DFT results

Cd1 Rb1 Sb1 in P4/nmm, No. 129 | DFT-PBEsol (remark: without LO-TO splitting) | highest Γ-point phonon frequency: 143 cm⁻¹
MgDy in Pm-3m | PET-OMat-S (machine-learned potential) (remark: without LO-TO splitting) | highest Γ-point phonon frequency: 212 cm⁻¹
Br1 Cl2 Tl3 in P-6m2, No. 187 | MACE-MPA-0 (machine-learned potential) (remark: without LO-TO splitting) | highest Γ-point phonon frequency: 180 cm⁻¹
Ag1 I2 Tl1 in P4/mmm, No. 123 | RPBE (remark: without LO-TO splitting) | highest Γ-point phonon frequency: 84 cm⁻¹
Ta3NbC4 in Pm-3m, +1.6% biaxial strain in the (001) plane | SevenNet-l3i5 (machine-learned potential) (remark: without LO-TO splitting) | highest Γ-point phonon frequency: 541 cm⁻¹
C3 Si2 Ti1 in P3m1, No. 156 | PET-OMat-S (machine-learned potential) (remark: without LO-TO splitting) | highest Γ-point phonon frequency: 846 cm⁻¹
zinc-blende SiC, -2% (111) biaxial strain | DFT-PBEsol (remark: without LO-TO splitting) | highest Γ-point phonon frequency: 826 cm⁻¹; vs measured: unstrained SiC (3C (zinc blende), F-43m): highest zone-centre phonon 797.5 cm⁻¹ (292 K, FTIR reflectance)
ordered Ga0.5Al0.5P in P3m1, No. 156 | DFT (r2SCAN) (remark: without LO-TO splitting) | highest Γ-point phonon frequency: 453 cm⁻¹
As2 C1 Ca3 V1 in P-6m2, No. 187 | MACE-MPA-0 (machine-learned potential) (remark: without LO-TO splitting) | highest Γ-point phonon frequency: 307 cm⁻¹
GeHf2N4 in Pm | PET-OMAD-S (machine-learned potential) (remark: without LO-TO splitting) | highest Γ-point phonon frequency: 874 cm⁻¹
Ta1 Te2 in R-3m, No. 166, +1.5% axial strain in the [11-20] direction | DFT (LDA) (remark: without LO-TO splitting) | highest Γ-point phonon frequency: 218 cm⁻¹
Nb1 P1 in I4_1md, No. 109, -0.5% (001) biaxial strain | PET-OMat-S (machine-learned potential) (remark: without LO-TO splitting) | highest Γ-point phonon frequency: 371 cm⁻¹; vs measured: unstrained Nb1 P1 (I41md): highest zone-centre phonon 391 cm⁻¹ (single crystal, Raman at room temperature)